Simulation summary

Q: What does PBEsol give for Bi2Au3 (space group P-3m1)?
A: The density of states within about 0.2 eV of the Fermi level is 0.475 states/eV per atom.

Task: estimate the r²SCAN+D3(BJ) result for InSb.
Answer: shear modulus (Hill average) 22.91 GPa, Young's modulus (Hill average) 58.79 GPa, elastic constant C11 65.35 GPa, elastic constant C12 35.07 GPa, elastic constant C44 30.24 GPa and Poisson's ratio (Hill average) 0.283
Experiment gives it a shear modulus of 22.1 GPa (isotropic average of measured elastic constants), a Young's modulus of 61.9 GPa (zincblende, isotropic polycrystal average), a C11 of 67.2 GPa (ZnS type, single crystal, adiabatic), a C12 of 36.7 GPa (zincblende, 298 K), a C44 of 30.2 GPa (cubic, single crystal, 298 K) and a Poisson's ratio of 0.27 (sphalerite).

Task: estimate the GFN1-xTB (tight binding) result for ordered W0.75Mo0.25S0.25Se1.75 (space group P3m1).
Answer: volume 18.8 Å³ per atom

Task: estimate the PBEsol result for LaRh2InSb (space group I4mm).
Answer: density 8.975 g/cm³, mean distance to the nearest neighbour 2.738 Å, lattice constant a 4.381 Å, lattice constant c 11.21 Å and mean distance from the Sb site to its 5 nearest neighbours 2.618 Å

Task: estimate the PBEsol result for ordered SrZr0.5Hf0.5O3 (space group I4/m).
Answer: density 6.609 g/cm³, mean distance to the nearest neighbour 2.173 Å, lattice constant a 5.726 Å, lattice constant c 8.291 Å and shortest distance from Zr to another atom 2.083 Å

Task: estimate the WC result for B2NP (space group R3m).
Answer: hole mass (harmonic mean over directions) 0.301 m_e

Task: estimate the PBE result for Sr2SeSO6 (space group Pm).
Answer: computed band gap 3.78 eV

Task: estimate the PET-OMat-S (machine-learned potential) result for Cu6SeS5 (space group P3m1).
Answer: volume 17.6 Å³ per atom

Q: What does r2SCAN give for AlInNSb (space group R3m) (+2% (0001) biaxial strain) (remark: doubtful)?
A: The mean Fermi velocity is 4.671 10⁵ m/s.

Q: What does rSCAN give for NiTiSi2 (space group P4/mmm) (+1.5% (010) biaxial strain)?
A: The density of states within about 0.2 eV of the Fermi level is 0.486 states/eV per atom and the mean Fermi velocity is 4.362 10⁵ m/s.

Task: estimate the r²SCAN+rVV10 result for Al2ScBiO6 (space group I-42m).
Answer: volume 10.0 Å³ per atom

Task: estimate the PBE+D3(BJ) result for GaB3N2Sb2 (space group Cm).
Answer: density 5.220 g/cm³, mean distance to the nearest neighbour 1.752 Å, lattice constant a 16.57 Å, lattice constant b 2.696 Å, lattice constant c 5.637 Å and β of the conventional cell 109.3 °

Task: estimate the MACE-MPA-0 (machine-learned potential) result for a 2D sheet of GaSe (under an in-plane biaxial strain of +1%).
Answer: lowest optical phonon at the zone centre (negative if imaginary) 55.56 cm⁻¹

Q: What does revPBE give for ordered In0.5Ga0.5AlO3 (space group R3)?
A: The energy of formation is -2.11 eV per atom.

Task: estimate the PBE0 result for Sr2TiSnO6 (space group P4/mbm) (remark: doubtful: it includes the strain energy of another functional's geometry).
Answer: energy relative to the I4/m order -0.628 meV/atom

Task: estimate the PBE result for NbBa2CeO6 (space group P4/mmm) (remark: doubtful).
Answer: density of states within about 0.2 eV of the Fermi level 0.467 states/eV per atom and spin polarisation near the Fermi level 57.49 %